Within HSE06, Ba₂MnO₃ in C2/c, no. 15 is found to have a computed minimum direct band gap of 3.51 eV.
K₃Bi in P6₃cm, no. 185 was studied in HSE06, where its computed minimum direct band gap equals 0.53 eV and its computed band gap with SOC equals 0.00 eV.
Within r²SCAN, Na₆Be₂O₅ in P4₂/mnm, no. 136 is found to have a computed minimum direct band gap of 2.90 eV.
SrLuGe₄N₇ in P6₃mc, no. 186 was studied in r²SCAN, where its computed minimum direct band gap equals 2.11 eV.
BaTe in P6₃/mmc, no. 194 was studied in HSE06, where its computed minimum direct band gap equals 2.53 eV, its computed band gap with SOC equals 2.15 eV and its computed Eg^dir (with SOC) equals 2.24 eV.
Cs₂NpO₂Se₂ in C2/m, no. 12 was studied in HSE06, where its computed minimum direct band gap equals 1.66 eV.
Within HSE06, Eu2Tc2O7 in Fd-3m is found to have a computed minimum direct band gap of 0.91 eV.
Within GW (G0W0 from r2SCAN), Sr2YNbO6 in P21/c is found to have a computed minimum direct band gap of 5.44 eV, a quasi-particle pole strength at the valence band top of 0.76, a quasiparticle residue at the bottom of the conduction band of 0.80, a computed band gap with SOC of 5.41 eV and a computed Eg^dir (with SOC) of 5.43 eV. When it is measured, the band gap is 3.9 eV (powder, diffuse reflectance).
Within HSE06, Rb₂TaBr₅Cl in I4mm, no. 107 is found to have a computed minimum direct band gap of 1.36 eV.
LaCeAsO₂ in I4mm, no. 107 was studied in HSE06, where its computed minimum direct band gap equals 0.54 eV, its computed band gap with SOC equals 0.32 eV and its computed Eg^dir (with SOC) equals 0.34 eV.
Sc2O2Se in P63/mmc was studied in HSE06, where its computed minimum direct band gap equals 2.81 eV, its computed band gap with SOC equals 2.03 eV and its computed Eg^dir (with SOC) equals 2.66 eV.
RbZn4P3 in P4/mmm was studied in HSE06, where its computed minimum direct band gap equals 0.98 eV and its computed band gap with SOC equals 0.96 eV.
Sr3GaHO4 in I4/mcm was studied in HSE06, where its computed minimum direct band gap equals 5.73 eV and its computed band gap with SOC equals 5.73 eV.
Na2Ni5O10 in P-1 was studied in HSE06, where its computed minimum direct band gap equals 1.97 eV.
V₄O₃F₉ in P1, no. 1 was studied in HSE06, where its computed minimum direct band gap equals 2.64 eV.
Within HSE06, Ba2MgS3 in Pnma is found to have a computed minimum direct band gap of 3.23 eV and a computed band gap with SOC of 3.21 eV.